Computed values

At the rVV10 level, C6H3Cl3 (space group C2/c) shows a mh* (harmonic average over directions) of 1.828 m0.
At the r²SCAN+D3(BJ) level, trigonal Al6TeSe2S3 (space group P3m1, No. 156) shows a mh* (harmonic average over directions) of 0.307 m0 and a median ħω of optical transitions of 5.684 eV.
According to HSE06, monoclinic ordered Cd0.5Zn0.5Se0.75Te0.25 (space group C2, No. 5) (-0.5% biaxial strain in the (001) plane) (remark: doubtful: the result may have an error that comes from the set-up or the analysis) has a mh* (harmonic average over directions) of 0.262 m0.
At the AM05 level, monoclinic K4InBrCl4 (space group Cm, No. 8) (+1.2% biaxial strain in the (001) plane) shows a mh* (harmonic average over directions) of 1.025 m0.
According to r2SCAN, trigonal LaSnSbO6 (space group P-31m, No. 162) has a mh* (harmonic average over directions) of 2.327 m0 and a relative energy vs. P312 ordering of 40.29 meV per atom.
According to PBEsol, calcite-type FeBO3 (space group R-3c, No. 167) (+2% uniaxial strain along [0001]) has a mh* (harmonic average over directions) of 0.848 m0, a maximum local spin moment of 3.818 μ_B, a total energy per atom referenced to zero strain of 1.907 meV per atom and a stress along the uniaxial loading direction (positive for tension) of 3.638 GPa. In the lab, unstrained FeBO3 (R-3c) shows an ordered moment of 4.7 μB (for Fe, 77 K).
According to PBEsol+D3, triclinic C7H9NO2S (space group P1, No. 1) (remark: doubtful) has a mh* (harmonic average over directions) of 4.325 m0.
According to r2SCAN, fergusonite LuNbO4 (-2% uniaxial strain along [010]) (remark: doubtful) has a mh* (harmonic average over directions) of 1.874 m0.
At the rVV10 level, monoclinic C3H6MoN2O6 (space group P21/m, No. 11) (remark: doubtful) shows a mh* (harmonic average over directions) of 6.359 m0.
According to mBJ, cubic Ni2SiO4 (space group Fd-3m, No. 227) has a mh* (harmonic average over directions) of 1.598 m0 and a maximum local spin moment of 1.781 μ_B. When Ni2SiO4 (Pnma) is measured, the ordered moment is 2.03 μB (for Ni, 2 K, neutron powder diffraction).
According to r2SCAN, TiSn3O8 (space group Immm) (+1% biaxial strain in the (001) plane) has a mh* (harmonic average over directions) of 1.577 m0, a total energy per atom referenced to zero strain of 3.675 meV per atom and a mean biaxial stress (tension positive) of 5.367 GPa.
According to r²SCAN+D3(BJ), rhombohedral BiInTe3 (space group R3m, No. 160) has a mh* (harmonic average over directions) of 0.407 m0.
According to r²SCAN+rVV10, rhombohedral C3I3N3 (space group R-3c, No. 167) (at 1.5 GPa) (remark: doubtful) has a mh* (harmonic average over directions) of 2.202 m0.
According to r2SCAN, rhombohedral InAl3BN5 (space group R3m, No. 160) has a mh* (harmonic average over directions) of 0.730 m0.
According to PBEsol, Ge2Se5 (space group C2/m) (remark: doubtful: the gap is so narrow that the bands may be inverted) has a mh* (harmonic average over directions) of 0.092 m0.
At the PBEsol level, orthorhombic Ba4PI5 (space group Immm, No. 71) (remark: doubtful) shows a mh* (harmonic average over directions) of 2.295 m0.
According to MGGAC, orthorhombic Nb2O5 (space group Pnma, No. 62) (remark: doubtful) has a mh* (harmonic average over directions) of 3.275 m0.
At the rev-vdW-DF2 level, Pb3Sb2O8 (space group C2/m) (-3% biaxial strain in the (001) plane) shows a mh* (harmonic average over directions) of 1.553 m0, a total energy per atom referenced to zero strain of 5.244 meV per atom and a mean biaxial stress (tension positive) of -1.261 GPa.
At the r2SCAN level, davemaoite (CaSiO3) (space group Pm-3m, No. 221) (-4.5% uniaxial strain along [001]) shows a mh* (harmonic average over directions) of 0.895 m0, a total energy per atom referenced to zero strain of 19.70 meV per atom and a stress along the uniaxial loading direction (positive for tension) of -15.90 GPa.
At the r²SCAN+rVV10 level, PbS (space group P63mc) (+2% biaxial strain in the (0001) plane) shows a mh* (harmonic average over directions) of 0.484 m0, a total energy per atom referenced to zero strain of 3.813 meV per atom and a mean biaxial stress (tension positive) of 1.046 GPa. In the lab, unstrained PbS (Fm-3m) shows a hole mass of 0.1 m_e (approximate).
According to r²SCAN+rVV10, triclinic C4H10N4O2 (space group P-1, No. 2) (at 2 GPa) (remark: doubtful) has a mh* (harmonic average over directions) of 4.986 m0.
At the PBEsol level, orthorhombic SrScF5 (space group Immm, No. 71) (remark: doubtful) shows a mh* (harmonic average over directions) of 6.694 m0.
According to r2SCAN, cubic Li9NSe3 (space group Pm-3m, No. 221) has a mh* (harmonic average over directions) of 0.832 m0 and a median ħω of optical transitions of 6.758 eV.
According to MS1, dolomite CaMgC2O6 (space group R-3) (remark: doubtful) has a mh* (harmonic average over directions) of 4.242 m0.